{"formula": "GaAlN2", "sg": "P3m1, trigonal", "case": "+1% biaxial strain in the (0001) plane", "xc": "DFT-PBE", "(0001) out-of-plane strain [%]": -0.492}
{"formula": "WMoS4", "sg": "P-6m2, hexagonal", "case": "+3% biaxial strain in the (0001) plane, other dimensions held", "xc": "PBE+D3(BJ)", "calculated band gap [eV]": 0.5, "experiment": "unstrained WMoS4 (alloy, P63/mmc): band gap 1.4 eV (photoluminescence at ambient conditions)"}
{"formula": "Cs2PdF6", "sg": "Fm-3m", "xc": "DFT-r2SCAN", "lowest ω_opt(Γ) (< 0 if imaginary) [cm⁻¹]": 64.86}
{"formula": "Ga7P4As2Sb", "sg": "Cm, monoclinic", "xc": "PBE0", "calculated minimum vertical band gap [eV]": 2.246}
{"formula": "InBAl2As4", "sg": "Pm", "case": "-1.6% uniaxial strain along [100]", "xc": "DFT-PBEsol", "hole effective mass (harmonic mean over directions) [m_0]": 0.173}
{"formula": "B2NSb", "sg": "R3m, rhombohedral", "xc": "DFT-PBE", "volume [A^3/atom]": 12}
{"formula": "NaGaSTe", "sg": "R3m, rhombohedral", "xc": "revPBE+D3(BJ)", "remark": "doubtful", "hole effective mass (harmonic mean over directions) [m_0]": 0.564}
{"formula": "TaTi3Si4", "sg": "Pmmm", "xc": "DFT-r2SCAN", "N(E) within ~0.2 eV of EF [states/eV per atom]": 0.556}
{"formula": "Ga6AlSb7", "sg": "Imm2, orthorhombic", "case": "-0.5% biaxial strain in the (001) plane", "xc": "DFT-r2SCAN", "volume [A^3/atom]": 29}
{"formula": "TaPtTe4", "sg": "P2/m, monoclinic", "xc": "PW91", "N(E) within ~0.2 eV of EF [states/eV per atom]": 0.614}
{"formula": "WSnS3Se", "sg": "P3m1, trigonal", "xc": "PBE+D3(BJ)", "volume [A^3/atom]": 20}
{"formula": "FeNi3", "sg": "Cmmm", "case": "on the lattice of PdNi3", "xc": "DFT-PBEsol", "N(E) within ~0.2 eV of EF [states/eV per atom]": 1.174, "mean Fermi velocity ⟨vF⟩ [10⁵ m/s]": 2.572, "degree of spin polarisation around EF [%]": -72.14, "maximum site-projected spin moment [Bohr magnetons]": 2.804, "unscreened plasma energy averaged over polarisation directions [eV]": 5.959, "bulk resistivity × MFP, directional mean [10⁻¹⁶ Ω m²]": 6.652, "experiment": "unstrained FeNi3 (Cu3Au type, Pm-3m): ordered moment 2.99 μB (for Fe, ordered state)"}